First-principles data

Crystal; Space group; Case; experiment; Method; Result
rock salt scandium monosulfide; -; -; band gap 0 eV (a metal, no gap); rSCAN; theoretical band gap 0.0 eV
Sc2PC2; I4/mmm; -; -; r2SCAN; "density 3.784 g/cm³; mean distance to the nearest neighbour 1.937 Å; lattice constant a 3.336 Å; lattice constant c 11.43 Å; mean distance from the P site to its 2 nearest neighbours 1.745 Å"
α-quartz SiO2; P3121; +3% biaxial strain in the (0001) plane, other dimensions held; -; PBEsol; "energy relative to the unstrained cell 4.013 meV/atom; mean in-plane stress, positive in tension 1.904 GPa"
AuCuIn; F-43m; -; -; r2SCAN; energy of formation 0.0 eV/atom